DFT results

With DFT-HSE06, we obtain for Ba2RhO5 (Pnma, orthorhombic) a calculated band gap of 1.61 eV.
With r²SCANh, we obtain for Li2Ni5MnO8 (P4122, tetragonal) a calculated band gap of 2.01 eV.
Calculations on NaBrF2 (R-3m, rhombohedral) with DFT-HSE06 yield a calculated band gap of 3.15 eV.
Calculations on CoBr2 (Pna21, orthorhombic) with DFT-HSE06 yield a calculated band gap of 3.84 eV. As measured, CoBr2 (P-3m1) has a band gap of 3.0 eV (film, 1 layer, scanning tunnelling spectroscopy).
Calculations on AgMg2(PO4)2 (I4cm, tetragonal) with DFT-HSE06 yield a calculated band gap of 2.33 eV.
With optB86b-vdW, we obtain for Cu2GeSb2S6 (C2) a calculated band gap of 0.37 eV.
With DFT-HSE06, we obtain for Na3Ni(AsO4)(CO3) (P21/m, monoclinic) a calculated band gap of 5.23 eV.
With DFT-r2SCAN, we obtain for BaMn3Se4 (I-42m, tetragonal) a calculated band gap of 1.38 eV.
With DFT-HSE06, we obtain for Se4Br2 (C2, monoclinic) a calculated band gap of 1.30 eV.
Calculations on NiHfS3 (Pnma) with r²SCAN+rVV10 yield a calculated band gap of 0.84 eV.
Calculations on Si2B11P (Cm, monoclinic) with DFT-HSE06 yield a calculated band gap of 2.67 eV.
Calculations on TiMoO4F2 (P1) with r²SCAN+rVV10 yield a calculated band gap of 2.82 eV.